Computed values

Q: What does LDA give for a freestanding sheet of Hf1 S1 Se1 (in the unit cell of TaSSe) (remark: doubtful: the gap is so narrow that the bands may be crossed or inverted)?
A: The calculated direct gap E_g,dir is 0.505 eV.

Task: estimate the r²SCAN result for ordered ReO3-type FeZrF6.
Answer: lattice parameter a 8.109 angstrom, theoretical density 3.252 g cm⁻³ and mean nearest-neighbour distance 2.021 angstrom
Measurements on it find a = 8.086 Å (ordered ReO3 type, cubic, 298 K).

Q: What does PET-OMat-S (machine-learned potential) give for AgCu4PdSn2 (space group Pmm2)?
A: The volume per atom is 16 A^3/atom.

Task: estimate the HSE03 result for Ag2 Pt4 S3 Se3 (space group P3m1, no. 156).
Answer: calculated direct gap E_g,dir 0.924 eV

Q: What does GGA-PBEsol give for Ge1 Mn2 Si1 (space group P2_1, no. 4) ((001)-plane biaxial strain: -1.6%)?
A: The lattice parameter a is 4.482 angstrom, the length of lattice vector b is 4.481 angstrom, the c is 4.606 angstrom, the theoretical density is 7.561 g cm⁻³, the mean nearest-neighbour distance is 2.291 angstrom and the shortest Ge nearest-neighbour distance is 2.315 angstrom.

Q: What does PET-OMAD-S (machine-learned potential) give for Ag2 Sn1 (space group Cmcm, no. 63) (in the unit cell of Ag2Al)?
A: The G_VRH is 41.30 GPa, the Young's modulus E in the Hill approximation is 116.2 GPa, the ν_H is 0.406, the longitudinal wave velocity of the polycrystalline aggregate is 4.759 km s⁻¹, the transverse acoustic velocity v_T in polycrystalline form is 1.891 km s⁻¹ and the Debye temperature from elastic constants is 253.0 K.

Task: estimate the r2SCAN50 result for C24H20Si (space group P-421c) (+0.5% biaxial strain in the (110) plane).
Answer: calculated direct gap E_g,dir 7.664 eV

Task: estimate the PBEsol+DMFT result for C6H16CoN10O8 (space group P-1, no. 2).
Answer: highest long-lived on-site d-electron moment in the paramagnetic (PM) phase 2.883 μ_B and maximum short-time (τ = 0) d-shell moment 2.904 μ_B

Task: estimate the SevenNet-l3i5 (machine-learned potential) result for Hg1 Mg1 S2 (space group Pmc2_1, no. 26) (remark: without LO-TO splitting).
Answer: highest optical phonon frequency at Γ 318 1/cm

Q: What does M06-2X give for Al2 P1 Sb1 (space group I-42d, no. 122) (-2.4% axial strain in the [100] direction)?
A: The calculated direct gap E_g,dir is 3.754 eV.

Task: estimate the rev-vdW-DF2 result for 3R-molybdenum diselenide (-1% axial strain in the [0001] direction).
Answer: calculated direct gap E_g,dir 1.475 eV
Experimentally, unstrained MoSe2 (P63/mmc) has a smallest direct gap of 1.55 eV (single crystal, 300 K, A exciton transition energy, exciton binding not added, piezoreflectance).

Q: What does r2SCAN+rVV10 give for Mn3Sn (space group P63/mmc)?
A: The net magnetic moment μ is 2.8 μ_B/atom.

Task: estimate the PBEsol+SOC result for Fe2P2O7 (space group P21/c).
Answer: maximum spin magnetic moment on a single atom 3.605 μ_B and magnitude of the largest atomic orbital magnetic moment 0.112 μ_B

Task: estimate the r²SCAN result for rock-salt zirconium monosulfide (space group Fm-3m, no. 225).
Answer: avg. Fermi velocity v_F 8.084 10⁵ m/s and total-energy difference E − E_P4/nmm 103.8 meV atom⁻¹

Q: What does MACE-MPA-0 (machine-learned potential) give for Cd1 Mg1 O6 Zn4 (space group Cm, no. 8) (remark: without LO-TO splitting)?
A: The highest optical phonon frequency at Γ is 511 1/cm.

Q: What does WC give for Ni1 Pt1 (space group Pmmn, no. 59)?
A: The DOS within ~0.2 eV of E_F is 1.563 states/eV per atom, the avg. Fermi velocity v_F is 2.504 10⁵ m/s, the spin polarisation of the electronic states near the Fermi level is -51.39 % and the maximum spin magnetic moment on a single atom is 0.715 μ_B.
When Ni0.5Pt0.5 (alloy, Fm-3m) is measured, the ordered moment is 0.28 μB (for Ni, magnetic diffuse neutron scattering).

Task: estimate the r²SCAN result for Ba2 C1 Cl2 N2 (space group C2/m, no. 12).
Answer: G_VRH 12.53 GPa, Young's modulus E in the Hill approximation 33.96 GPa, ν_H 0.356, longitudinal wave velocity of the polycrystalline aggregate 3.899 km s⁻¹ and transverse acoustic velocity v_T in polycrystalline form 1.845 km s⁻¹

Q: What does RPA@r2SCAN give for C1 N4 Ta3 W2 (space group P3m1, no. 156)?
A: The ΔE_f is -0.8 eV/atom.

Q: What does rSCAN give for Hg2 In1 Rb1 Te4 (space group I222, no. 23) (remark: doubtful: it includes the strain energy of another functional's geometry)?
A: The ΔE_f is -0.5 eV/atom.

Task: estimate the GGA-PBEsol result for C1 La4 S1 Se1 (space group Imma, no. 74).
Answer: theoretical density 5.740 g cm⁻³, mean nearest-neighbour distance 2.735 angstrom, lattice parameter a 7.922 angstrom, length of lattice vector b 11.60 angstrom, c 8.544 angstrom and mean distance between the La site and its first-shell neighbors 2.835 angstrom

Q: What does HSE give for Mn1 Ru2 Sb1 (space group Fm-3m, no. 225)?
A: The calculated bandgap energy is 0.0 eV.

Q: What does LDA give for Pt3 Ta4 Ti1 (space group Cmmm, no. 65) (remark: doubtful: it includes the strain energy of another functional's geometry)?
A: The ΔE_f is -0.5 eV/atom.

Task: estimate the GGA-PBEsol result for N4 Sc3 Sn2 (space group R-3m, no. 166).
Answer: calculated bandgap energy 0.0 eV

Q: What does r²SCAN give for Fe2 Ta3 Zr2 (space group C2/m, no. 12) ((001)-plane biaxial strain: +2.4%)?
A: The lattice parameter a is 10.81 angstrom, the length of lattice vector b is 3.207 angstrom, the c is 7.681 angstrom, the theoretical density is 11.27 g cm⁻³, the mean nearest-neighbour distance is 2.507 angstrom and the shortest Zr nearest-neighbour distance is 2.713 angstrom.

Q: What does rev-vdW-DF2 give for S1 Se3 V2 (space group Pmn2_1, no. 31) ((001)-plane biaxial strain: -1.5%)?
A: The net magnetic moment μ is 0.0 μ_B/atom.

Q: What does GGA-PBEsol give for Hf2MoPb (space group P4/mmm)?
A: The volume per atom is 20 A^3/atom.

Q: What does GGA-PBEsol give for Cr1 Cs1 O6 S1 (space group P312, no. 149) (↑↑ spin arrangement)?
A: The maximum spin magnetic moment on a single atom is 1.013 μ_B.

Task: estimate the PET-OMAD-S (machine-learned potential) result for Br1 F3 Pd1 Tl2 (space group Amm2, no. 38) (strained +2.25% in shear between [001] and [100]).
Answer: energy relative to the unstrained structure 0.229 meV atom⁻¹ and stress in shear 0.153 GPa

Task: estimate the HSE result for Hg1 Se1 Sn1 (space group R3m, no. 160).
Answer: calculated bandgap energy 1.4 eV

Task: estimate the TM result for Al3 Co2 (space group I4/mmm, no. 139).
Answer: volume per atom 12 A^3/atom

Task: estimate the r2SCAN+D3(BJ) result for Hf1 S3 Se1 Ti1 (space group Pm, no. 6).
Answer: G_VRH 28.19 GPa, Young's modulus E in the Hill approximation 68.56 GPa and ν_H 0.216

Q: What does optB88-vdW give for Ge3 In4 Pb1 Te4 (space group Pm, no. 6) (remark: doubtful: it includes the strain energy of another functional's geometry)?
A: The ΔE_f is -0.1 eV/atom.